Crystal; Space group; Theory; E_f [eV/atom]; observed
γ-CuI; F-43m; DFT (r2SCAN); -0.2; formation enthalpy = -68 kJ/mol (cubic, 298 K)
In4SnSe8; R3m; r2SCAN+rVV10; -0.6; -
ZnGa3ON3; Pmn2_1; DFT (r2SCAN); -0.9; -
MnCoGa; P-3m1; DFT (r2SCAN); -0.2; -
Tl3BS3; P21/m; r2SCAN+rVV10; -0.5; -
Hf2ZrN2; R-3m; DFT (r2SCAN); -1.6; -
Sc3MgIn; Cmcm; r2SCAN+rVV10; -0.3; -
MgZn7Ti8N16; P1; r2SCANh; -1.1; -
RhHg7As16; P1; r2SCAN+rVV10; 0.1; -
CdS2O6F2; P-3; r2SCAN+rVV10; -1.7; -
SrCa2Mg; P4mm; DFT (r2SCAN); 0.0; -
Mg3Cu2Si2; Pbcm; DFT (r2SCAN); -0.1; -
Cu3SbS3; P212121; hybrid DFT (HSE06); -0.3; Cu3SbS3 (P21/c): formation enthalpy = -189.3 kJ/mol (powder, 298 K, EMF with solid electrolyte)
Ga8BiAs7; F-43m; hybrid DFT (HSE06); -0.4; -
PaTc2Sn; Fm-3m; DFT (r2SCAN); -0.2; -
Ca2NF; R-3m; DFT (r2SCAN); -2.3; -
wolframite-type NiWO4; -; r2SCAN+U; -1.9; formation enthalpy = -1128 kJ/mol (298 K)
Sr3InP3; Pnma; r2SCAN+rVV10; -1.2; -
Mg16Sn16SbP31; C2; r2SCANh; -0.4; -
La3NdHf4O14; R-3m; DFT (r2SCAN); -3.8; -
K4As2Se5; P21/c; DFT (r2SCAN); -1.0; -
La5O2NS4; C2/m; hybrid DFT (HSE06); -2.7; -
Al48TiGe11O96; C2/m; DFT (r2SCAN); -3.0; -
Ga(SH)S; Pna2_1; r2SCAN+rVV10; -0.6; -